First-principles data

## Na2Ag2CdBr6 (C2/m)
r²SCAN+rVV10 results
energy spacing of the two uppermost valence bands: 0.02 eV

## NiPdVSe4 (Imma)
r²SCAN results
formation energy from the elements: -0.52 eV/atom

## CuScS2 (Pnma)
r²SCAN results
volume: 18.2 Å³/atom
observed: CuScS2 (P3m1): volume = 18.40 Å³/atom (diffraction)

## Sc4AsSe3 (I4/mmm)
r²SCAN results
Bader volume averaged over Sc sites: 11.4 Å3
Bader volume averaged over As sites: 30.3 Å3
Bader volume averaged over Se sites: 29.2 Å3

## Y4CSe (P2/m)
r²SCAN results
volume: 26.1 Å³/atom

## Na2LiCuTe2 (Ibam)
r²SCAN shifted to the HSE06 gap results
refractive index for 589 nm light polarised parallel to the a-axis: 2.66
refractive index n along [010] at λ = 589 nm: 2.64
c-axis refractive index at 589 nm: 2.71

## Fr2TlAlH6 (Fm-3m)
r²SCAN results
closest Al–H contact distance: 1.79 angstrom
closest Tl–H contact distance: 2.69 angstrom
closest Fr–H contact distance: 3.20 angstrom

## C16H12AgClN2O4S (P-1)
r²SCAN+rVV10 shifted to the HSE06 gap results
direct optical absorption onset E_onset at 1 μm⁻¹: 3.85 eV
calculated absorption edge offset above Eg: 0.08 eV
direct optical absorption onset E_onset at 10 μm⁻¹: 4.34 eV
direct-transition absorption coefficient α(589 nm): 0.00 per μm
ideal PCE at 0.5 μm absorber thickness (direct transitions only): 0.2 %